First-principles data

HSE06 gives the (111) surface of Cu2ZnGeSe2S2 in Fmm2 (ending in half a plane of Zn over Se, from the bulk band edges) a CBM depth below vacuum of 4.07 eV.
r²SCAN gives a (001)-oriented surface of diopside (CaMgO6Si2) (terminated by a half-occupied layer of O over O, from the bulk band edges) a CBM depth below vacuum of 1.56 eV.
HSE06 predicts that the (001) α-GeS surface (terminated by S over Ge, from the bulk band edges) has a CBM depth below vacuum of 4.10 eV. Measurements on GeS (Pnma) find an electron affinity of 4.11 eV (photoemission ionisation energy minus band gap).
HSE06 predicts that a (110)-oriented surface of blossite (Cu2O7V2) (terminated by 3 O (out of CuVO4) over CuVO (out of CuVO4) and V, from the bulk band edges) has a CBM depth below vacuum of 5.38 eV.